Computed values

PtPdSi2 in Pmc21 / DFT (PBEsol) / density of states within about 0.2 eV of the Fermi energy: 0.239 states/eV per atom
Hf4Nb in P-3m1 / AM05 (remark: doubtful: it includes the strain energy of another functional's geometry) / formation enthalpy: 0.11 eV per atom
AgMg in Pm-3m / DFT (LDA) / mean atomic volume: 17.0 Å³ per atom [observed: volume = 16.85 Å³/atom (diffraction)]
W3MoSe8 in P-6m2, -0.5% biaxial strain in the (0001) plane / PBE+D3(BJ) / mh* (harmonic average over directions): 0.910 m0 / strain energy per atom: 0.767 meV atom⁻¹ / average of the two in-plane principal stresses (tension taken as positive): -1.174 GPa
trigonal selenium in P3_221, biaxial ε∥ = -0.8%, (10-10) plane / hybrid DFT (HSE06) / computed minimum vertical band gap: 1.214 eV [observed: unstrained Se (P3221): smallest direct gap = 1.95 eV (at an unstated temperature)]
Fe2Co5 in I4/mmm, -1.5% biaxial strain in the (001) plane / DFT (r2SCAN) (remark: doubtful) / mean atomic volume: 11.0 Å³ per atom
MgScGe2 in Amm2, biaxial ε∥ = +0.8%, (001) plane / DFT (PBEsol) / cell length a: 3.776 Å / b lattice parameter: 4.073 Å / unit cell dimension c: 9.939 Å / D_calc: 4.661 g/cm³ / average nearest-neighbor distance: 2.667 Å / distance from scandium to the closest atom in its first coordination shell: 2.766 Å
Mg2ZnO3 in P-3m1, +3% uniaxial strain along [0001] / SevenNet-0 (machine-learned potential) / strain energy per atom: 6.611 meV atom⁻¹ / uniaxial stress (+ tensile, − compressive): 7.380 GPa
diamond cubic silicon / PBE0 / computed minimum vertical band gap: 3.953 eV [observed: smallest direct gap = 3.4 eV (diamond, approximate)]
Sr2HfTiO6 in I4/m / WC (remark: doubtful: it includes the strain energy of another functional's geometry) / formation enthalpy: -3.32 eV per atom
InAlSb2 in F-43m / DFT (PBE) / formation enthalpy: -0.14 eV per atom
anti-Ruddlesden-Popper Ca4P2O, sheared by +1.12% between the [001] and [110] axes / DFT (PBEsol) / average nearest-neighbor distance: 2.507 Å / distance from calcium to the closest atom in its first coordination shell: 2.229 Å / d_max from Ca to its first coordination shell: 2.845 Å
NiPdSn8 in C222 / SevenNet-l3i5 (machine-learned potential) (remark: without LO-TO splitting) / top zone-centre optical mode: 129 cm-1
Ni (nickel) in Im-3m / DFT (PBE) (remark: doubtful: the cell is unstable against strain in DFT) / elastic modulus C11: 143.2 GPa / elastic modulus C12: 212.3 GPa / elastic modulus C44: 152.6 GPa
moissanite-6H (silicon carbide), initially P63mc / GFN1-xTB (tight binding) / total-energy difference E − E_R3m: -4.74 meV atom⁻¹
Cs3Rb5O4 in Cm, Cm-ordered, unlike-pair fraction 58% / HSE06+D3(BJ) / computed minimum vertical band gap: 1.479 eV
PrCr3B3 in P6_3/mmc / DFT (PBE) / formation enthalpy: 0.19 eV per atom
PbZn2SeTe2 in Cm / DFT (PBEsol) / mean atomic volume: 29.9 Å³ per atom
Ba2ZrTiO6 in P4/mmm / DFT (PBEsol) / electron band mass: 0.60 m0
Ge4Si3C3 in R3m, at 3 gigapascals / DFT (PBEsol) / cell length a: 3.472 Å / unit cell dimension c: 43.99 Å / D_calc: 4.456 g/cm³ / average nearest-neighbor distance: 2.054 Å / distance from germanium to the closest atom in its first coordination shell: 1.935 Å / d_max from Ge to its first coordination shell: 2.361 Å
B12PbSn in P4/mmm, at 12 gigapascals / DFT (PBE) / mean atomic volume: 10.0 Å³ per atom
LaOH in Fddd, at 6 gigapascals / optB88-vdW / electron band mass: 0.54 m0
Ti5C2N3 in R-3m, +2% biaxial strain in the (0001) plane / DFT (PBEsol) / cell length a: 3.058 Å / unit cell dimension c: 36.34 Å / D_calc: 5.170 g/cm³ / average nearest-neighbor distance: 2.128 Å / distance from titanium to the closest atom in its first coordination shell: 2.122 Å / d_max from Ti to its first coordination shell: 2.166 Å
TaWMoS6 in P3m1, biaxial ε∥ = +1.5%, (0001) plane / rVV10 / density of states within about 0.2 eV of the Fermi energy: 0.289 states/eV per atom / strain energy per atom: 6.806 meV atom⁻¹ / average of the two in-plane principal stresses (tension taken as positive): 3.706 GPa
dolomite-type MgCdC2O6 / WC (remark: doubtful: it includes the strain energy of another functional's geometry) / formation enthalpy: -1.72 eV per atom
RuCo2NiSi8 in Cm, ε_[001] = +1%, uniaxial / DFT (PBEsol) / computed bandgap: 0.00 eV
Ti2GaAl in P4/mmm, +1.5% biaxial strain in the (001) plane / MACE-MPA-0 (machine-learned potential) (remark: without LO-TO splitting) / top zone-centre optical mode: 287 cm-1
Mg2SnGeO6 in R3, under biaxial strain of +1% in the (0001) plane, other dimensions fixed / DFT (PBE) / mh* (harmonic average over directions): 2.048 m0 / strain energy per atom: 2.477 meV atom⁻¹ / average of the two in-plane principal stresses (tension taken as positive): 4.013 GPa
Au3In in Pm-3m / WC+SOC / density of states within about 0.2 eV of the Fermi energy: 0.321 states/eV per atom / average Fermi velocity: 11.44 10⁵ m/s
C2Si in P3m1, biaxial ε∥ = -1.2%, (0001) plane / DFT (PBE) (remark: without LO-TO splitting) / top zone-centre optical mode: 1111 cm-1
TmCu2In in Fm-3m / DFT (PBEsol) / density of states within about 0.2 eV of the Fermi energy: 2.474 states/eV per atom / average Fermi velocity: 1.215 10⁵ m/s / electron spin polarization in an energy window around EF: -81.12 % / largest on-site spin moment: 1.422 μ_B
HfZrTi2Si4 in Pmmm / DFT (PBEsol) / density of states within about 0.2 eV of the Fermi energy: 0.552 states/eV per atom